## Y4SeTe2 in R-3m
r²SCAN results
single-crystal elastic constant C33: 101.6 GPa
single-crystal elastic constant C44: 41.69 GPa
Poisson's ratio (Hill): 0.276
polycrystalline longitudinal sound velocity: 4.284 km/s
aggregate shear-wave velocity VS: 2.384 km/s
Debye temperature (elastic): 257.0 K

## Ti4Si2CN in P-3m1
HSE results
frequency of the lowest Γ-point optical mode (negative values denote imaginary frequencies): 125.3 cm^-1

## Gd2Cu2S5 in P4_2/m
r²SCAN results
net magnetization: 1.5 Bohr magnetons per atom

## V2Se3 in R-3
GGA-PBEsol results
remark: doubtful: the run may have ended in a false, metastable or unconverged electronic or spin state
electronic density of states near the Fermi level (within about 0.2 eV): 0.598 states/eV per atom
spin polarisation near the Fermi level: 14.54 %
largest local magnetic moment (spin contribution): 1.603 μ_B

## Li2CoCrO4 in C2/m, +1.5% axial strain along [001] at fixed cross-section
HSE results
largest local magnetic moment (spin contribution): 2.824 μ_B

## Ag5Cu2 in I4/mmm
r²SCAN+SOC results
enthalpy of formation: 0.0 eV/atom

## ZnPb3Se2Te2 in R3m
r²SCAN results
atomic volume: 30 Å^3/atom

## Ti2Co3Al in Cmmm
r²SCAN results
net magnetization: 0.3 Bohr magnetons per atom

## corundum-type Mg4Ta2O9, ordered P-3c1 structure with 67% unlike-atom pairs
GGA-PBEsol results
atomic volume: 11 Å^3/atom
experimental value: Mg4Ta2O9 (P-3c1): volume = 10.82 Å³/atom (diffraction)

## Nb3VSe8 in P-6m2
HSE06+D3(BJ) results
atomic volume: 20 Å^3/atom

## Cr3GaC2 in P63/mmc
PET-OMat-S (machine-learned potential) results
frequency of the lowest Γ-point optical mode (negative values denote imaginary frequencies): 71.27 cm^-1

## HfZrNbN3 in P3m1
PET-OMat-S (machine-learned potential) results
single-crystal elastic constant C44: 173.4 GPa
Poisson's ratio (Hill): 0.295
polycrystalline longitudinal sound velocity: 6.572 km/s
aggregate shear-wave velocity VS: 3.546 km/s
Debye temperature (elastic): 520.4 K

## Mg2SnS4 in I-42m
PET-MAD-S 1.6+D3(BJ) (machine-learned potential) results
enthalpy of formation: -1.2 eV/atom

## Gd2Li2In in P4/mbm
HSE12s results
calculated band gap: 0.0 eV

## Cs2AgCoCl6 in P-3m1
TASK results
remark: doubtful
me*: 2.99 mₑ

## MgPb3S4 in C2/m, +2% biaxial strain in the (001) plane
GGA-PBEsol results
atomic volume: 24 Å^3/atom

## Mg2Cd2SSe3 in P3m1
GGA-PBEsol results
remark: doubtful
static k value: 9

## SnPbMg2Se2Te2 in P3m1, -2% (0001) biaxial strain
r²SCAN results
calculated lowest direct bandgap: 1.923 eV

## Ga5N2PSb2 in R3m
r²SCAN results
atomic volume: 20 Å^3/atom

## Y2Ni3RhB4C2 in C222
r²SCAN results
enthalpy of formation: -0.6 eV/atom

## C22H14N2 in P2_1/c
r²SCAN+D3(BJ) results
frequency of the lowest Γ-point optical mode (negative values denote imaginary frequencies): 38.38 cm^-1

## Zr2PdCu3Al2 in P3m1
HSE results
enthalpy of formation: -0.5 eV/atom

## Nb4W2RhCu in R-3m
SevenNet-0 (machine-learned potential) results
single-crystal elastic constant C44: 18.19 GPa
Poisson's ratio (Hill): 0.450
polycrystalline longitudinal sound velocity: 4.466 km/s
aggregate shear-wave velocity VS: 1.344 km/s
Debye temperature (elastic): 179.3 K

## CsGaSe3 in Cc
r²SCAN results
remark: doubtful
me*: 0.99 mₑ